First-principles data

Within SevenNet-0 (machine-learned potential), Sc₄SbS₄ (I4/m) is found to have an average volume per atom of 21.6 Å^3/atom.

Rh2In3 (P-3m1) was studied in DFT (r2SCAN), where its average volume per atom equals 19.2 Å^3/atom.

Within DFT (r2SCAN), InZn₂NO₂ (Cmc2₁) is found to have an average volume per atom of 13.0 Å^3/atom.

Within DFT (r2SCAN), Au₂BaSiTe₃Se (P1) is found to have an average volume per atom of 32.3 Å^3/atom.

Al₂Co₂LaB (P4/mmm) was studied in hybrid DFT (HSE06), where its average volume per atom equals 15.2 Å^3/atom.

Within DFT (PBEsol), NiCuMo₂Ti₈ (I4/mmm) is found to have an average volume per atom of 15.1 Å^3/atom.

Within r²SCAN+D3(BJ), MgAg6Al (P4/mmm) is found to have an average volume per atom of 16.6 Å^3/atom.

GaLiSeS (I2₁2₁2₁) (biaxial ε_∥ = +1.5%, (001) plane) was studied in DFT (r2SCAN), where its average volume per atom equals 21.8 Å^3/atom.

Within DFT (r2SCAN), La₄C₄S₃O (Cm) is found to have an average volume per atom of 21.8 Å^3/atom.

TlLiCs₂Cl₆ (Fm3̄m) was studied in DFT (PBEsol), where its average volume per atom equals 27.5 Å^3/atom.

Within SevenNet-0 (machine-learned potential), RbCrSe2 (I-4m2) (remark: doubtful: it relaxed to a cell whose proportions differ from the given one's by over 8%) is found to have an average volume per atom of 29.5 Å^3/atom.

Within PET-OMAD-S (machine-learned potential), Pt₂B (Pnnm) is found to have an average volume per atom of 12.8 Å^3/atom.

Al₂MgSe₄ (I422) was studied in PET-OMat-S+D3(BJ) (machine-learned potential), where its average volume per atom equals 22.6 Å^3/atom.

ordered Ga₀.₂Al₀.₈P (I4̄) was studied in PET-MAD-S 1.6 (machine-learned potential), where its average volume per atom equals 20.5 Å^3/atom.

SnCaKRbO₄ (P2/m) was studied in optB88-vdW, where its average volume per atom equals 15.6 Å^3/atom.

CdLi₂GeS₂Te₂ (Fmm2) was studied in DFT (r2SCAN), where its average volume per atom equals 25.8 Å^3/atom.

Cu₄CdCaO₆ (Pmm2) was studied in PET-OMAD-S (machine-learned potential), where its average volume per atom equals 12.0 Å^3/atom.

Within DFT (r2SCAN), TiReSi (P-62m) is found to have an average volume per atom of 14.3 Å^3/atom.

Within DFT (r2SCAN), Be3Cd2Zn2Se7 (R3m) is found to have an average volume per atom of 21.9 Å^3/atom.

Within DFT (PBEsol), BeCdHgS3 (Cm) is found to have an average volume per atom of 20.7 Å^3/atom.

Within DFT (LDA), FeCr₃Mo₂ (R3̄m) (at 12 GPa) is found to have an average volume per atom of 11.7 Å^3/atom.

Within PBEsol+U, ordered Mg₀.₅Zn₀.₅Se (P4̄m2) is found to have an average volume per atom of 24.2 Å^3/atom.

Within HSEsol+SOC, Cd4S3Te (Cm) is found to have an average volume per atom of 26.7 Å^3/atom.

AlB2-type YSi₂ was studied in MS2, where its average volume per atom equals 18.8 Å^3/atom. Experimentally, it has a volume of 17.71 Å³/atom (diffraction).